Calculations on Co3 W1 (P$\bar{6}$m2) with DFT (r2SCAN) yield a computed band gap of 0.0 eV.

Calculations on Ni2 Sc1 Si3 (I4/mmm) with DFT (r2SCAN) yield a bulk modulus of 150 GPa.

Calculations on Sb2 Sn2 Te5 (C2/m) with r2SCAN+rVV10 yield an energy of formation of -0.2 eV/atom.

Calculations on Cu8NiTa10F60 (I4/m) with r2SCAN+U yield a density of 3.03 g/cm³.

With G0W0 with the Bethe-Salpeter equation (from r2SCAN), we obtain for P2 S6 Sn2 (Pc) (remark: estimated for the indirect exciton, with the direct one at 3.11 eV) a computed optical gap by G0W0 and the Bethe-Salpeter equation of 3.02 eV.

Calculations on Bi1 Ge4 Te5 (Immm) with r2SCAN+rVV10 yield a net moment of 0.0 μB/atom.

Calculations on Sr6Ge (Cmmm) with DFT (r2SCAN) yield a largest atomic moment of 0.15 μB, a magnetisation of 0.07 T and a size of the spin polarisation at Fermi level of 34 %.

With r2SCAN+rVV10, we obtain for YSbSe4 (Pc) a net moment of 0.0 μB/atom.

With DFT (r2SCAN), we obtain for La4CuMn3P3O4Te (P4/nmm) a volume of 19 Å³/atom.

With r2SCAN+DMFT at 600 K with a fixed double counting, paramagnetic, we obtain for La4Ni5Ru (C2/m) (double counting: fixed, bands: r2scan, kelvin: 600) a paramagnet's gap by DMFT of 0.0 eV, a mass enhancement by DMFT of 1.18, an electronic heat capacity coefficient γ by DMFT, per formula unit of 15.9 mJ/(mol K²), a paramagnet's largest lasting local moment along one axis by DMFT of 0.09 μB and a largest instantaneous local moment along one axis by DMFT of 1.48 μB.

Calculations on Cd2 S4 Sn3 (R$\bar{3}$m) with DFT (r2SCAN) yield a volume of 26 Å³/atom.

With DFT (r2SCAN), we obtain for Cr8 La1 Si8 Th3 (P4/mmm) a bulk modulus of 111 GPa.

Calculations on Cu3 Fe3 Ni2 (P2/m) with DFT (r2SCAN) (remark: the magnetic order is undecided) yield a largest atomic moment of 2.99 μB, a magnetisation of 1.25 T, a size of the spin polarisation at Fermi level of 42 % and a lead of parallel spins over the best other order of 0.0 meV per magnetic atom.

With r2SCAN+rVV10, we obtain for K1 S2 Sb1 (C2/c) a volume of 29 Å³/atom.

Calculations on Mn1 O1 S3 Sr2 (Cmc2$_{1}$) with DFT (r2SCAN) yield a volume of 24 Å³/atom.

Calculations on MnTiO$_{3}$-II with r2SCAN+U yield a volume of 11 Å³/atom. In the lab, MnTiO3 (R-3) shows a volume of 10.89 Å³/atom (diffraction).

Calculations on Cu2ZnMn(AsO4)2 (C2/m) with r2SCAN+U yield a net moment of 0.0 μB/atom.

Calculations on AuNbSbTe4 (Cmcm) with r2SCAN+rVV10 yield an energy of formation of -0.2 eV/atom.

With DFT (r2SCAN), we obtain for Fe1 Ir1 Li1 Mn1 Pt2 (P4/mmm) an energy of formation of -0.3 eV/atom.

Calculations on Co3 Mn1 (Immm) with DFT (r2SCAN) yield a net moment of 2.3 μB/atom. In experiments on Co0.75Mn0.25 (alloy, Fm-3m), the saturation moment per atom is 0.5 μB (magnetisation).

With r2SCAN+U, we obtain for F10 Fe3 Mn1 (C2/m) a density of 3.74 g/cm³ and an energy above competing phases of 30 meV/atom.

Calculations on MnN2 (P-4m2) with DFT (r2SCAN) yield a net moment of 0.0 μB/atom.

With DFT (r2SCAN), we obtain for Cu5 Mn2 Ni1 (P4/mmm) a computed band gap of 0.0 eV.

Calculations on B1 Li1 O2 (Pca2$_{1}$) with GW (G0W0 from r2SCAN) yield a computed band gap of 11.6 eV. As measured, B1 Li1 O2 (P21/c) has an optical gap of 7.56 eV (vacuum-UV transmission cutoff).

With r2SCAN+D4, we obtain for S1 Te1 (P3$_{1}$21) a volume of 29 Å³/atom.

Calculations on ZrOsB2 (Pnma) with DFT (r2SCAN) yield an energy of formation of -0.7 eV/atom.

With r2SCAN+rVV10, we obtain for Mg10MnBi6Te2 (P3m1) a net moment per magnetic atom with spins free to turn of 0.00 μB.

With DFT (r2SCAN), we obtain for Co1 Cr1 P3 Pd1 Sr1 (C2/m) a net moment of 0.0 μB/atom.

With DFT (r2SCAN), we obtain for La3Hf4N3 (R-3m) a density of 10.20 g/cm³, a cohesive energy of 6.19 eV/atom and a states at Fermi level of 0.642 per eV per atom.

Calculations on C1 Ge1 Sn1 (P$\bar{3}$) with DFT (r2SCAN) yield a density of 5.05 g/cm³, an energy above competing phases of 48 meV/atom, a cohesive energy of 4.87 eV/atom and a states at Fermi level of 0.04 per eV per atom.

With DFT (r2SCAN), we obtain for the (001) surface of Ba8Ta9O27 (P4/mmm) a surface energy of 1.2 J/m2.

Calculations on Al2 O5 Ru1 (Pnnm) with DFT (r2SCAN) yield a density of 4.19 g/cm³, an energy above competing phases of 121 meV/atom and a cohesive energy of 5.85 eV/atom.